MoHfS₂Te₂ in P6̄m2 | rev-vdW-DF2 | cell volume per atom: 23.9 Å3/atom
Sn₂TeSe₆ in P3̄1m | PET-OMat-S+D3(BJ) (machine-learned potential) | cell volume per atom: 26.1 Å3/atom
Al₂BaO₄ in C2 | PET-OMat-S (machine-learned potential) | cell volume per atom: 15.4 Å3/atom; vs measured: Al2BaO4 (P6322): volume 14.82 Å³/atom (diffraction)
AuCa₂N in R3̄m | GGA-PBEsol | cell volume per atom: 19.6 Å3/atom; vs measured: AuCa2N (Cmcm): volume 19.89 Å³/atom (diffraction)
Al₃NiRu₄Ti₂ in P4mm | GGA-PBEsol | cell volume per atom: 13.4 Å3/atom
Bi₂HfBa in R3̄m | optB88-vdW | cell volume per atom: 34.0 Å3/atom
KSnH in Ama2, -1% biaxial strain in the (001) plane | GGA-PBEsol | cell volume per atom: 26.4 Å3/atom
C in Fd-3m, -1.2% uniaxial strain along [111] | r2SCAN meta-GGA | cell volume per atom: 5.6 Å3/atom; vs measured: unstrained C (Fd-3m): volume 5.67 Å³/atom (303 K, diffraction)
PdPtSi in P4/nmm | PET-OMat-S (machine-learned potential) | cell volume per atom: 14.8 Å3/atom
BiAgCaSr in F4̄3m | WC | cell volume per atom: 28.9 Å3/atom
ReMnNb₁₀ in I4/mmm | r2SCAN+rVV10 | cell volume per atom: 16.9 Å3/atom
HfTiZnGa in I-4m2 | r2SCAN meta-GGA | cell volume per atom: 16.6 Å3/atom